β-indium(II) selenide in P63/mmc ([11-20]–[1-100] shear strain: +1.12%) was studied in B3LYP, where its computed band-gap energy equals 1.53 eV. Experimentally, unstrained InSe (P63/mmc) has a band gap of 1.34 eV (12 K, photoluminescence).
ytterbium oxysulfide in P-3m1 (under 6 GPa pressure) was studied in DD-PBE0 (remark: 4f levels left out), where its computed band-gap energy equals 4.55 eV.
MgPb3S2SeTe in I4mm (+1.6% uniaxial strain along [110], other dimensions held) was studied in HSE06, where its computed band-gap energy equals 1.21 eV.
Zr5Sb in Cmmm was studied in HSE06, where its computed band-gap energy equals 0.00 eV.
Within r2SCAN, Hf5Si2N3 in R-3m is found to have a computed band-gap energy of 0.00 eV.
Zr2Ti2W3N7 in R3m (fixed Zr2Ti2Cr3N7 cell) was studied in HSE06, where its computed band-gap energy equals 0.00 eV.
Within PBEsol, CsPdC2N2Br in I4/mmm is found to have a computed band-gap energy of 1.13 eV.
Au5Al3 in Cmmm was studied in r2SCAN+rVV10, where its computed band-gap energy equals 0.00 eV.